Q: What does r²SCAN+rVV10 give for Rb6Sn2S7 (P212121)?
A: The volume is 33 Å³ per atom.

Task: estimate the r2SCAN result for hexagonal NdPO4.
Answer: volume 16 Å³ per atom
As measured, NdPO4 (P21/c) has a volume of 12.14 Å³/atom (diffraction).

Task: estimate the r²SCAN+rVV10 result for BeSO4·4H2O (I-4c2).
Answer: volume 9 Å³ per atom
Measurements on BeSO4·4H2O (I-4c2) find a volume of 9.51 Å³/atom (diffraction).

Task: estimate the r2SCAN result for Ra2OsO6 (Fm-3m).
Answer: volume 16 Å³ per atom

Task: estimate the r2SCAN result for Y3CuAl3Si2 (P-62m).
Answer: volume 19 Å³ per atom

Q: What does r2SCAN give for La2Pt2Cu (C2/m)?
A: The volume is 23 Å³ per atom.

Q: What does r²SCAN+U give for PaPuMoO6 (P-31c)?
A: The volume is 14 Å³ per atom.

Task: estimate the r2SCAN result for Sc4HfAg3 (P4/mmm).
Answer: volume 21 Å³ per atom

Task: estimate the r2SCAN result for Eu2OsH6 (Fm-3m).
Answer: volume 12 Å³ per atom

Task: estimate the r2SCAN result for NiIr3 (I4/mmm).
Answer: volume 13 Å³ per atom

Q: What does r2SCAN give for CaSc4S6 (Cmcm)?
A: The volume is 20 Å³ per atom.

Task: estimate the r²SCAN+rVV10 result for Ba3Sr2Ir (C2/c).
Answer: volume 50 Å³ per atom

Task: estimate the r²SCAN+rVV10 result for C20H17N3 (P21).
Answer: volume 9 Å³ per atom

Task: estimate the r2SCAN result for ZrPd9Au2 (P4/mmm).
Answer: volume 16 Å³ per atom

Q: What does r2SCAN give for K2CaMg5Si8O22(OH)2 (C2)?
A: The volume is 11 Å³ per atom.

Q: What does r²SCAN+rVV10 give for Rb3Sr2PaTe6 (C2/m)?
A: The volume is 40 Å³ per atom.